Formula; Space group; System; experiment; Method; Remark; Result
ordered Sn0.5Ge0.5O2; Pmn2_1; (010) in-plane biaxial strain of -2%; -; rigid-ion Morse (force field); -; average volume per atom 10.4 A^3/atom
TiSi; Cmmm; -2.4% strain applied along the [001] axis; -; PET-MAD-S 1.6 (machine-learned potential); -; average volume per atom 14.4 A^3/atom
ScBi2FeO6; R3; -; -; DFT-PBEsol; not the ground state; "cell length a 5.641 Å; c lattice constant 14.07 Å; D_calc 7.899 g/cm3; average nearest-neighbor distance 2.055 Å; shortest bond length from Bi to its first coordination sphere 2.282 Å; longest Bi bond length in the first coordination shell 2.492 Å"
beta-Co; -; -; volume 11.13 Å³/atom (diffraction); DFT (LDA); -; average volume per atom 10.0 A^3/atom
CoNi2Si6; I4/mmm; -; -; DFT (LDA); -; calculated bandgap energy 0.00 eV
fluorite-type SrCl2; Fm-3m; -; band gap 7.5 eV (Cl K and L2); PW91; -; calculated bandgap energy 5.34 eV
wurtzite Si0.5Ge0.5; -; -; -; DFT-r2SCAN; -; average volume per atom 21.4 A^3/atom
rock-salt ZrN; Fm-3m; (001) in-plane biaxial strain of +2.4%; unstrained ZrN (Fm-3m): volume 11.99 Å³/atom (diffraction); PET-MAD-S 1.6 (machine-learned potential); -; average volume per atom 12.7 A^3/atom
In3P2As; P3m1; -; -; HSE06@PBE; -; calculated bandgap energy 0.89 eV
ordered Sc0.4In0.2Al0.4N; I4/mmm; +2% strain applied along the [001] axis; -; DFT-r2SCAN; -; calculated min. direct gap 1.211 eV
Li2SnF6; P-31m; +1% uniaxial strain along [11-20]; -; DFT-r2SCAN; without LO-TO splitting; highest-frequency Γ mode without LO–TO splitting 571 1/cm
TaTiC2; P4/mmm; -; -; DFT-PBEsol; -; average volume per atom 10.5 A^3/atom
ordered Hf0.5Zr0.5SiO4; I-4m2; (001) in-plane biaxial strain of +3%; -; DFT-PBEsol; doubtful; strain-induced change in total energy 21.09 meV/atom
CeNi4Sn; Cmmm; -; -; rSCAN; doubtful; D(E) averaged from about 0.2 eV below to about 0.2 eV above EF 1.287 states/eV per atom
Ru2Ir5Co5; P3m1; -; -; DFT-r2SCAN; -; "D(E) averaged from about 0.4 eV below to about 0.4 eV above EF 0.984 states/eV per atom; spin polarisation near the Fermi level -7.01 %; maximum local spin moment 2.087 Bohr magnetons"
Zn2HfZrO6; P4/mmm; -; -; DFT-PBE; -; average volume per atom 13.8 A^3/atom
α-quartz SiO2; P3_221; -1.2% strain applied along the [0001] axis; -; DFT-PBE; -; "strain-induced change in total energy 0.655 meV/atom; uniaxial stress (+ tensile, − compressive) -1.069 GPa"
Ti3Pd4NiSi8; Pm; -; -; DFT-PBE; -; enthalpy of formation -0.45 eV atom⁻¹
rhombohedral LaAlO3; R-3c; -; volume 10.85 Å³/atom (diffraction); r2SCAN+rVV10; -; average volume per atom 10.8 A^3/atom
HfO2; P3_121; -; HfO2 (P21/c): volume 11.53 Å³/atom (diffraction); DFT (LDA); -; average volume per atom 23.8 A^3/atom
CoSi; P63/mmc; -; -; GFN1-xTB (tight binding); -; "Hill-averaged shear modulus GH 57.10 GPa; aggregate Young's modulus Y (VRH) 155.1 GPa; energy per atom referenced to the P213 structure -4.17 meV/atom"
LaLuO3; P-3m1; P = 1.5 GPa; LaLuO3 (perovskite, Pnma) at ambient pressure: optical gap 5.6 eV; DFT-PBE; -; calculated min. direct gap 3.390 eV
Mg2GeZnO4; P4mm; -; -; AM05; -; calculated bandgap energy 0.70 eV
Sr2ZrSnO6; I4/m; -; -; rigid-ion Morse (force field); -; lowest optical-branch frequency at the BZ center (negative for an imaginary mode) -45.42 1/cm
FeCoB2; Pmc2_1; -; -; TPSS; -; net magnetic moment μ 0.28 Bohr magnetons per atom
MnPTe3; -; isolated sheet; -; DFT-PBE; -; "D(E) averaged from about 0.2 eV below to about 0.2 eV above EF 0.447 states/eV per atom; spin polarisation near the Fermi level 54.39 %; mean 2D Young's modulus 36.75 N/m; maximum local spin moment 3.920 Bohr magnetons"
Te; P3_221; P = 4 GPa; Te (P3121) at ambient pressure: band gap 0.33 eV (298 K); DFT-r2SCAN; doubtful: so small a gap may close between the k-points; calculated bandgap energy 0.05 eV
Ba3Ru2O7; I4/mmm; -2% strain applied along the [001] axis; -; DFT-PBEsol; -; "spin polarisation near the Fermi level -14.57 %; strain-induced change in total energy 1.284 meV/atom; uniaxial stress (+ tensile, − compressive) -1.786 GPa"
ordered Hf0.5Zr0.5MoN2; P-6m2; -; -; DFT-r2SCAN; -; D(E) averaged from about 0.4 eV below to about 0.4 eV above EF 0.248 states/eV per atom
ordered In0.75Al0.25Sb0.75As0.25; Pm; -; -; PET-OMat-S (machine-learned potential); -; lowest optical-branch frequency at the BZ center (negative for an imaginary mode) 25.00 1/cm
RuCo2NiSi8; P2/m; -; -; DFT (LDA); doubtful: it includes the strain energy of another functional's geometry; enthalpy of formation -0.50 eV atom⁻¹
In3P2Sb; P3m1; (0001) in-plane biaxial strain of +1%; -; DFT (LDA); -; average volume per atom 28.2 A^3/atom